formula, symmetry, system, functional, result, measured
monoclinic Sr₂MgUO₆, P2₁/c, -, r2SCAN, modulus of rigidity 58 GPa; modulus of elasticity in tension 149 GPa, -
YHf2N3, P63mc, -, r2SCAN, magnetic moment per atom 0.00 μB/atom, -
orthorhombic BaLaGa₃O₇, Cmm2, -, phonons at Γ and the response to a field (r²SCAN), static dielectric constant ε_s (AMSET input) 11.7; ħω_po 50 meV, -
trigonal LiAu₂Ga₂, P-3m1, -, r²SCAN+rVV10, atomic volume 17.2 Å³/atom, -
trigonal MnNbCl₆, P-31c, "double counting: following, kelvin: 600", "PBEsol+DMFT at 600 K, paramagnetic", DMFT spectral gap in the paramagnetic state 0.0 eV; maximum persistent local magnetic moment along one axis in the paramagnetic state (DMFT) 4.85 Bohr magnetons; maximum root-mean-square z component of the instantaneous local moment in DMFT 4.86 Bohr magnetons, -
cubic PbCd₆O₈, Fm-3m, -, r2SCAN, "κ_L along a at 300 K (BTE, r2SCAN) 3.76 W m-1 K-1; b-axis lattice thermal conductivity at 300 K from the Boltzmann transport equation with r2SCAN 3.76 W m-1 K-1; r2SCAN BTE lattice thermal conductivity along c at 300 K 3.76 W m-1 K-1; phonon mean free path at which the normalized cumulative κ_L reaches 0.5 (BTE with r2SCAN, T = 300 K) 48.1 nm; isotope-pure κ_ph at T = 300 K, averaged over directions (BTE, r2SCAN) 3.78 W m-1 K-1; 4-phonon to total scattering rate ratio for heat-carrying modes (phonon BTE, r2SCAN, 300 K) 9.3 %", -
monoclinic CaMnGe₂O₆, C2/c, -, PBEsol+DMFT at 600 K with no U on the anions, photon energy at α = 5 × 10⁴ cm⁻¹ for an insulator in DMFT 3.5 eV; DMFT absorption coefficient at 633 nm 0.3 per μm; reflectivity at 633 nm (DMFT) 11 %; energy gap of the paramagnetic state in the DFT+DMFT calculation of optical properties 1.6 eV; solar-weighted absorptance of a 200 nm layer from dynamical mean-field theory 9.1 %, "band gap = 3.44 eV (powder, diffuse reflectance)"
Fe7Ga, I4/mmm, -, "r²SCAN, from the optical spectrum", intraband plasma frequency 4.76 eV, -
Y2Te5, Cmcm, -, HSE06, calculated E_g 0.00 eV, -
monoclinic BaIn₂O₄, P2₁/c, -, r2SCAN, magnetic moment per atom 0.00 μB/atom, -
Na2ZnSiO4, Pc, -, r2SCAN, high-frequency dielectric constant 2.64; frequency of the lowest-lying optic mode at the zone centre 100 1/cm; highest zone-centre vibrational frequency including the LO shift 988 1/cm; lowest polar phonon frequency 194 1/cm; static birefringence 0.24, -
rhombohedral Ca₂Cu₁₇, R-3m, -, r2SCAN, heat of formation -0.06 eV per atom, -